Calculated properties

wurtzite indium monoantimonide by DFT-PBE => volume 36.5 Å3/atom [measured: InSb (F-43m): volume 34.12 Å³/atom (diffraction)]
rhombohedral Sn2Fe3Mo3 (R-3m) by DFT-PBEsol => volume 14.6 Å3/atom
monoclinic hafnium(IV) sulfide (HfS2) (P2_1/c) by DFT-PBE => volume 20.5 Å3/atom
rhombohedral HfBaNCl (R3m) by DFT-PBEsol => volume 19.2 Å3/atom
cubic aluminium antimonide, (111) biaxial strain, ε = +3% by DFT-PBEsol => volume 30.6 Å3/atom [measured: unstrained AlSb (F-43m): volume 28.86 Å³/atom (diffraction)]
rhombohedral TiVCN (R3m) by DFT-PBEsol => volume 9.1 Å3/atom
trigonal ordered Hg0.5Cd0.5S0.5Te0.5 (P3m1), +0.75% uniaxial deformation along [11-20] by Stillinger-Weber (force field) => volume 29.1 Å3/atom
rhombohedral Zn5MgS6 (R3) by BLYP => volume 22.1 Å3/atom
monoclinic Zn2MgO3 (Cm) by DFT-PBE => volume 12.3 Å3/atom
Sn5C3 (Pmm2) by DFT-PBEsol => volume 19.3 Å3/atom
monoclinic ordered Hf0.25Ti0.75O2 (P2/m), (001) biaxial strain, ε = -1.2% by PET-MAD-S 1.6 (machine-learned potential) => volume 10.8 Å3/atom
wurtzite InAs (P63mc) by DFT-PBE => volume 29.6 Å3/atom [measured: InAs (F-43m): volume 27.79 Å³/atom (diffraction)]
monoclinic PdTi3Si4 (Pm) by DFT-PBEsol => volume 14.5 Å3/atom
monoclinic aluminum orthoniobate (AlNbO4) (P2_1/c) by DFT-r2SCAN => volume 9.4 Å3/atom
Zr2GeSiO8 (Cmmm) by MACE-MPA-0 (machine-learned potential) => volume 11.0 Å3/atom
orthorhombic Hg2Ag3Zr3 (Pmm2) by DFT-r2SCAN => volume 20.2 Å3/atom
tetragonal ordered Cd0.5Hg0.5Se (P-4m2) by PBE+D3(BJ) => volume 29.1 Å3/atom
monoclinic ordered Zr0.5Ti0.5Cu (Cm), -0.5% uniaxial deformation along [001] by DFT-PBEsol => volume 15.3 Å3/atom
PdCoOSe (R3m) by CHGNet 0.3.0 (machine-learned potential) => volume 14.8 Å3/atom
Ru2PtNi (P4mm), +1.2% biaxial strain in the (001) plane by DFT-PBE => volume 13.7 Å3/atom
hexagonal ordered W0.5Mo0.5O3 (P6/mmm) by DFT-PBEsol => volume 15.0 Å3/atom
orthorhombic AlTiAs (Fdd2), (001) biaxial strain, ε = +2.4% by DFT-PBE => volume 16.7 Å3/atom
RuCoNi (Cm), +2.4% biaxial strain in the (100) plane by DFT-PBEsol => volume 11.7 Å3/atom
monoclinic Cu2AgCo (C2/m), (001) biaxial strain, ε = +3% by MACE-MPA-0 (machine-learned potential) => volume 13.6 Å3/atom